Q: What does r²SCAN give for BaTh2(CN2)2N2 in R-3m?
A: The total magnetic moment per atom is 0.0 μB per atom.

Q: What does GGA-PBEsol give for MoGeSb in P4/nmm?
A: The formation energy from the elements is 0.0 eV per atom.

Task: estimate the r²SCAN result for TaW4Pt7 in C2.
Answer: formation energy from the elements -0.4 eV per atom

Task: estimate the r²SCAN result for NaPb8Sn18HTe27 in Cm (nonmagnetic calculation).
Answer: formation energy from the elements -0.3 eV per atom

Q: What does r2SCAN+D4 give for niobium oxydichloride in C2?
A: The crystallographic density D_x is 3.63 g/cm^3 and the ΔE vs. competing phases is -38 meV/atom.

Task: estimate the r²SCAN result for Pd6Pb2B in Fm-3m.
Answer: V/N 16 A^3/atom

Q: What does r²SCAN give for ErPt in P6_3/mmc?
A: The V/N is 23 A^3/atom.

Task: estimate the r²SCAN result for Pd3Se8 in P2_1.
Answer: formation energy from the elements -0.3 eV per atom

Task: estimate the HSE result for InAlS2 in C2/c.
Answer: V/N 26 A^3/atom

Task: estimate the r²SCAN result for La16O23(O2) in P1.
Answer: total magnetic moment per atom 0.0 μB per atom

Task: estimate the r²SCAN result for CrHf2N4 in Pnma (remark: the magnetic order is undecided).
Answer: maximum local magnetic moment 1.86 μB, μ_0M_s 0.32 T, modulus of the electron spin polarization P(E_F) 100 % and energy gain of the FM state over the most stable alternative spin configuration 0.0 meV per magnetic atom

Task: estimate the r²SCAN result for a (11-23)-oriented Mo3NiGe3Si surface in R3 (nonmagnetic calculation).
Answer: surface energy per unit area 1.7 J/m2

Measurements on CaSe (NaCl structure, Fm-3m) find a band gap of 3.85 eV (2 K, indirect, X-Gamma).
Q: What does HSE give for calcium selenide in R-3m?
A: The theoretical bandgap energy is 3.1 eV.

Q: What does r²SCAN give for a (10-110)-oriented Hf5C3N2 surface in R-3m (remark: on (1 0 −1 10), N next to Hf, H to C and Hf)?
A: The activation barrier E_a for NH3(ads) dissociation calculated with the r2SCAN functional is 0.78 eV and the r2SCAN transition-state energy for NH3 dissociation is -0.16 eV.

Q: What does r²SCAN give for Re6RuCN2 in P-6m2?
A: The formation energy from the elements is -0.1 eV per atom.

Experiment gives V2O5 (Pmmn) a volume of 12.80 Å³/atom (292 K, diffraction).
Task: estimate the r²SCAN result for V2O5 in P42/mbc.
Answer: V/N 15 A^3/atom

Task: estimate the the study of doping limits (r2SCAN+rVV10, against HSE06's band edges) result for MgGa2Te2Se2 in C2.
Answer: p-type Fermi level limit above E_v 0.84 eV, n-type pinning energy below the CBM 0.81 eV and lower of the n-type and p-type doping limits 0.81 eV

Task: estimate the r²SCAN result for Fe4Ni15Ge in Cm.
Answer: total magnetic moment per atom 1.1 μB per atom

Task: estimate the r²SCAN result for the (01-11) surface of Pt2In3 in P3m1.
Answer: surface energy per unit area 0.9 J/m2

Q: What does r2SCAN+rVV10 give for RbVN2 in Pbca?
A: The crystallographic density D_x is 4.08 g/cm^3, the ΔE vs. competing phases is -177 meV/atom and the cohesive energy E_c is 4.83 eV per atom.

Task: estimate the r²SCAN result for a (10-17)-oriented BiMgTe surface in R-3m (remark: perhaps lowered by a distortion).
Answer: surface energy per unit area 0.4 J/m2

Q: What does r2SCAN+D4 give for AlSbTeO6 in P312?
A: The total magnetic moment per atom is 0.0 μB per atom.

Q: What does r2SCAN+rVV10 give for TlSr2Cl5 in P21/c?
A: The bulk modulus K is 30 GPa.

Task: estimate the r²SCAN result for HfTa2V2C4As in P6_3/mmc.
Answer: crystallographic density D_x 10.89 g/cm^3, ΔE vs. competing phases -11 meV/atom, cohesive energy E_c 7.26 eV per atom and density of states at the Fermi level 0.24 per eV per atom

Q: What does r²SCAN give for the (10-3) surface of Ca48HfAl17 in P-1?
A: The surface energy per unit area is 0.7 J/m2.

Task: estimate the r²SCAN result for neutral Va_O in tetragonal inverse spinel magnesium orthostannate.
Answer: net moment change per monovacancy (ΔM_vac) 0.00 μB

Task: estimate the HSE result for KSbS2 in C2/c.
Answer: total magnetic moment per atom 0.0 μB per atom

Task: estimate the r2SCAN+U result for MnF2 in Pca21.
Answer: total magnetic moment per atom 0.0 μB per atom

Q: What does HSE give for RbKAl2Ta2O6F6 in Imm2?
A: The theoretical smallest direct gap is 5.92 eV.

Task: estimate the r²SCAN result for AlTi35N40 in P4mm.
Answer: total magnetic moment per atom 0.0 μB per atom

Task: estimate the r²SCAN result for a (210)-oriented TaNbO4 surface in P2_1 (remark: may be polar).
Answer: surface energy per unit area 1.3 J/m2

Q: What does r²SCAN give for HfTi5C4 in C2/m?
A: The bulk modulus K is 180 GPa.